Calculated properties

Crystal; Space group; System; Theory; Remark; V/N [Å³ per atom]; experimental value
Na6PBi; P-6m2, no. 187; +1.5% biaxial strain parallel to (0001); RPBE; -; 30; -
Mg3Al4; C2/m, no. 12; -; EAM (force field); doubtful: it relaxed to a cell whose proportions differ from the given one's by over 8%; 19; -
zinc-blende AlP; F-43m; -; GGA-PBE; -; 21; -
Al2PAs; R3m, no. 160; -; LDA; -; 21; -
gold; -; -0.8% biaxial strain parallel to (001); EAM (force field); -; 17; unstrained Au (Fm-3m): volume 16.88 Å³/atom (293 K, diffraction)
Co3PdB2; Fmm2, no. 42; -; PET-OMat-S (machine-learned potential); -; 10; -
rhombohedral double perovskite Ba2BiTaO6; -; +1.5% biaxial strain parallel to (10-10); GGA-PBEsol; -; 16; -
LiLaW2O8; I-4; -; GGA-PBEsol; -; 13; -